Computed values

PET-MAD-S 1.6 (machine-learned potential) run on Pd2AuTl (Pm-3m) finished: volume per atom = 17.6 Å³/atom
PET-OMat-S (machine-learned potential) run on Hf2N (I4_1/amd), +1.6% uniaxial strain along [110] finished: volume per atom = 15.8 Å³/atom
PBEsol run on Ag2Te (Cmcm) finished: volume per atom = 25.0 Å³/atom; vs expt.: Ag2Te (P21/c): volume 22.61 Å³/atom (diffraction)
MACE-MPA-0 (machine-learned potential) run on Ta2MoCoIr2Si3 (Amm2) finished: volume per atom = 14.0 Å³/atom
SevenNet-0 (machine-learned potential) run on ZrSiS4 (I4_1/amd) finished: volume per atom = 21.7 Å³/atom
HSE06 run on Ni3Te4 (R-3m), at 5 GPa finished: volume per atom = 18.9 Å³/atom
PBEsol run on Fe2Pt4SeS3 (Cm) finished: volume per atom = 14.4 Å³/atom
HSE06+D3 run on HP1-SiS2, -1.2% uniaxial strain along [001] finished: volume per atom = 23.8 Å³/atom; vs expt.: unstrained SiS2 (I-42d): volume 21.34 Å³/atom (diffraction)